Computed values

We ran PET-OMat-S (machine-learned potential) on the barium tin titanium oxide Ba2SnTiO6 [#123] (biaxial ε∥ = +4.5%, (001) plane) and found that its min. optical phonon freq. at Γ (imag. as negative) is -295.4 cm^-1. We ran GGA-PBE on InN (indium nitride) [#187] and found that its cell volume per atom is 13.5 Å³ per atom. When InN (P63mc) is measured, the volume is 15.39 Å³/atom (diffraction). We ran GGA-PBEsol on C5GeSi4Sn2 [#6] (+2.4% uniaxial deformation along [100], cell otherwise fixed) and found that its calculated E_gap is 0.00 eV. When HfVO4 [Cmmm] (+2.25% uniaxial strain along [001], other dimensions held) is calculated with GGA-PBE, the magnetic moment per atom is 0.17 μB per atom.